SCAN gives TiZrO4 (Pc) a computed band gap of 3.3 eV. Experiment gives TiZrO4 (alloy, Pbcn) a band gap of 3.65 eV (diffuse reflectance at room temperature).